DFT results

Compound	Space group	Case	Theory	Remark	Result	measured
zinc-blende InP	F-43m	-	DFT-PBEsol	-	bulk modulus K 67 GPa	bulk modulus = 72.47 GPa
Ta2W3	R-3m	-	DFT-PBEsol	-	phonon-limited basal-plane resistivity at 300 K 4.639 μΩ cm; c-axis ρe-ph at 300 K 5.376 μΩ cm; λ 0.174; electron MFP at 300 K 23.69 nm	Ta0.4W0.6 (alloy, Im-3m): resistivity = 22.5 μΩ cm (polycrystal, powder metallurgy, read from smoothed curve)
ZrMoSi2	R-3m	-	DFT-PBEsol	-	volumetric mass density 5.958 g/cm^3; average distance from each atom to its closest neighbor 2.530 Å; lattice constant a 3.658 Å; lattice parameter c 17.56 Å; average of the 6 shortest interatomic distances from the Mo site 2.489 Å	-
Ba3CdO4	Pm-3m	-	DFT (LDA)	-	bulk modulus K 92 GPa	-
AuGa2	Fm-3m	-	PBE+D4	-	DOS near EF (about ±0.2 eV) 0.310 states/eV per atom; Fermi-surface average of vF 11.11 10⁵ m/s	-
hexagonal close-packed Zr	-	at 6 GPa	PET-OMAD-S (machine-learned potential)	-	frequency of the lowest Γ-point optical mode (negative values denote imaginary frequencies) 54.89 1/cm	-
CdAlGaS4	I-4	-	DFT (LDA)	-	conduction-band effective mass 0.23 m₀	-
TiAlN2	P4/nmm	-	CHGNet 0.3.0 (machine-learned potential)	-	volume 9 Å3/atom	-
NbZr3N4	P4/mmm	-	DFT-r2SCAN	-	computed bandgap 0.0 eV	-
InB2P2As	P3m1	-	DFT-PBEsol	-	ΔEf 0.1 eV per atom	-
TlGaSe2	I4/mcm	on the lattice of TlInSe2	DFT-PBEsol	without LO-TO splitting	highest Γ-point phonon frequency 247 1/cm	-
CaZn2P2	P-3m1	-	DFT (LDA)	-	computed bandgap 0.7 eV	-
In3GaSb4	P-43m	-	DFT (LDA)	-	volume 32 Å3/atom	-
rock-salt BaTe	-	+2% biaxial strain in the (110) plane, other dimensions held	mBJ	doubtful	conduction-band effective mass 0.44 m₀	-
In2GaAs2Sb	I-4m2	-	MACE-MPA-0 (machine-learned potential)	without LO-TO splitting	highest Γ-point phonon frequency 215 1/cm	-
AlB2As3	I-4m2	-	DFT-PBEsol	-	volume 16 Å3/atom	-
rock-salt ZrC	-	-	PET-OMAD-S (machine-learned potential)	-	polycrystalline longitudinal sound velocity 7.873 km s⁻¹; isotropic aggregate VS 4.576 km s⁻¹; θD^el 647.5 K	longitudinal speed of sound = 8.24 km/s (298 K), Debye temperature = 690 K (NaCl type, from elastic constants)
rock-salt LaSb	Fm-3m	-3% biaxial strain in the (001) plane	DFT-PBEsol	doubtful	phonon-limited basal-plane resistivity at 300 K 30.83 μΩ cm; c-axis ρe-ph at 300 K 38.75 μΩ cm; λ 0.090; electron MFP at 300 K 27.53 nm	-
cubic ZrN	-	-	DFT-r2SCAN	-	DOS near EF (about ±0.4 eV) 0.314 states/eV per atom	-
rock-salt BaSe	Fm-3m	-	GW (G₀W₀@PBE)	-	computed bandgap 3.0 eV	band gap = 3.42 eV (NaCl type, single crystal, 2 K, indirect, X conduction band to Gamma valence band)
Zn2SSe	P-4m2	+4.5% biaxial strain in the (001) plane, other dimensions held	DFT-PBEsol	-	frequency of the lowest Γ-point optical mode (negative values denote imaginary frequencies) 82.72 1/cm	-
LiGaGe	P63mc	-	DFT-PBEsol	-	volume 17 Å3/atom	volume = 17.07 Å³/atom (diffraction)
hcp Lu	-	-	DFT-PBE	-	volume 29 Å3/atom	volume = 29.69 Å³/atom (diffraction)
Ti2CAl MAX phase	P63/mmc	-	DFT-PBEsol	-	intrinsic resistivity at 300 K 11 μΩ cm	resistivity = 36 μΩ cm (211 MAX phase, 300 K)
CaZn2N2	P-3m1	-	r²SCANh	-	computed min. direct gap 1.935 eV	band gap = 1.92 eV (trigonal, isostructural to CaMg2N2, ceramic, 300 K, photoluminescence)
Cd2HgS2Se	I-4m2	-	DFT-PBEsol	doubtful: the gap is so narrow that the bands may be inverted	conduction-band effective mass 0.03 m₀	-
L10 PdPt	P4/mmm	-	PET-OMAD-S (machine-learned potential)	-	volume 15 Å3/atom	-
KO3Br	R3m	+3.6% biaxial strain in the (0001) plane, other dimensions held	DFT-r2SCAN	doubtful	mh* (harmonic average over directions) 2.843 m₀	-
rock-salt SrTe	Fm-3m	+2.4% biaxial strain in the (110) plane, other dimensions held	DFT-PBE	-	mh* (harmonic average over directions) 0.364 m₀; ΔE vs. the undeformed cell 9.742 meV per atom; average in-plane stress (tensile positive) 1.665 GPa	-
Li3As	P63/mmc	+1% uniaxial strain along [0001]	mBJ	-	computed bandgap 1.4 eV	-
rock-salt MgO	-	-0.8% uniaxial strain along [001]	DFT-PBEsol	-	frequency of the lowest Γ-point optical mode (negative values denote imaginary frequencies) 385.2 1/cm	-
cubic BAs	F-43m	+1.2% biaxial strain in the (001) plane	GFN1-xTB (tight binding)	-	mh* (harmonic average over directions) 0.197 m₀; ΔE vs. the undeformed cell 3.724 meV per atom; average in-plane stress (tensile positive) 3.712 GPa	-